| formula | symmetry | system | measured | method | remark | result |
|---|---|---|---|---|---|---|
| CuZn2GaTe4 | I-42m | Se substituting for Te, 1 in 20 | - | DD-RSH-CAM | - | calculated largest spacing between adjacent energy levels near the Fermi level 2.004 eV; calculated ε(lowest unoccupied) − ε(highest occupied) 2.004 eV |
| TaScSr₂O₆ | C2/m | - | - | r²SCAN+rVV10 | - | calculated largest spacing between adjacent energy levels near the Fermi level 3.950 eV; calculated ε(lowest unoccupied) − ε(highest occupied) 3.950 eV |
| VCdO₃ | Pnma | neutral oxygen vacancy (4-fold site), supercell size: 40 atoms | - | PBEsol | - | cell spin magnetic moment 8 μB; maximum local spin moment 0.749 μB |
| Nb₂SrBa₃O₉ | P3̄m1 | arsenic substituting for oxygen (6-fold site), 1 out of 18 | - | LDA | doubtful: it includes the strain energy of another functional's geometry | substitutional energy 6.90 eV |
| potassium hexafluoroosmate(V) | R3̄ | (112̄0) surface plane, slab thickness = 11.3 Å | - | r2SCAN | - | γ_surf 0.12 J/m^2 |
| NiCo₂Pt₁₂ | I4/m | - | - | PBEsol | - | volume 14.2 A^3/atom |
| Rh₂LaSi₂N | I4/mmm | fluorine substituting for nitrogen, 1 out of 5 | - | PBEsol | - | substitutional energy -0.95 eV |
| LaCo2SiP | I4mm | neutral Si vacancy, 25-atom cell, from the pure elements | - | r2SCAN | - | formation energy E_f 3.03 eV |
| CoCuInBi | Pmn21 | - | - | PBEsol | - | volume 17.4 A^3/atom |
| PtRhGe₂ | Pmn2₁ | - | - | r2SCAN | - | lattice parameter a 3.633 Å; unit cell dimension b 5.550 Å; c-axis lattice parameter 6.241 Å |
| In₂Mg₂Ca₂Ba | R3̄m | - | - | r2SCAN | - | E_form -0.38 eV per atom |
| InAgGa2S4 | I4/m | - | - | r2SCAN | - | median optical excitation energy 4.426 eV; ΔH_mix relative to InGaS₂ (I4/mcm) and AgGaS₂ (I4/mcm) 24.39 meV/atom |
| TaV2SnS8 | P2/m | In substituting for V (site 2 of 2), 1 in 4 | - | SCAN+rVV10 | doubtful: it includes the strain energy of another functional's geometry | substitutional energy 1.95 eV |
| wurtzite indium phosphide | P6₃mc | antimony substituting for phosphorus, with 12.5% antimony | InP (P63mc): band gap = 1.42 eV (nanostructure, 300 K, photoluminescence) | GLLB-SC | - | calculated largest spacing between adjacent energy levels near the Fermi level 0.799 eV; calculated ε(lowest unoccupied) − ε(highest occupied) 0.799 eV |
| BiPd₃ | Pmma | - | - | r²SCAN+D3(BJ) | - | density of electronic states g(E) within roughly 0.4 eV on either side of the Fermi level 0.473 states/eV per atom |
| MnNiS4 | Imma | - | - | r2SCAN | not the ground state | lattice parameter a 6.707 Å; unit cell dimension b 6.754 Å; c-axis lattice parameter 9.468 Å |
| ZrBi₂CaO₆ | R3 | neutral bismuth vacancy (site 1 of 2), supercell size: 30 atoms | - | PBEsol | - | cell spin magnetic moment 1 μB; maximum local spin moment 0.208 μB |
| Al₄Pt₄NiCoTi₂ | Cm | - | - | HSEsol | - | calculated electronic band gap 0.00 eV |
| W2O3IBr3 | Cm | - | - | r²SCAN+rVV10 | - | ΔH_mix relative to W₂O₃I₄ (C2/m) and W₂O₃Br₄ (C2/m) -10.99 meV/atom |
| Al₂NbTi₅C₄ | P3m1 | neutral carbon vacancy (site 4 of 4), supercell size: 48 atoms | - | r2SCAN | - | average nearest-neighbor outward relaxation at the defect site 0.074 Å; maximum atomic displacement in the host lattice 0.079 Å |
| CoNi4Al5 | C2/m | (110) surface, 7.6 Å film | - | r2SCAN | - | γ_surf 2.09 J/m^2 |
| IrCoRhAl4 | Amm2 | - | - | OFR2 | - | density of electronic states g(E) within roughly 0.4 eV on either side of the Fermi level 0.408 states/eV per atom; ΔH_mix relative to IrRh₂Al₄ (Cmmm) and IrCo₂Al₄ (Cmmm) 5.622 meV/atom |
| Ag2HgSI2 | Cmc21 | (100) surface, 6.8 Å film | - | r2SCAN | - | calculated electronic band gap 2.06 eV |
| neodymium oxysulfide(112̄0) surface | P3̄m1 | slab thickness = 3.9 Å | - | PBEsol | - | γ_surf 0.92 J/m^2 |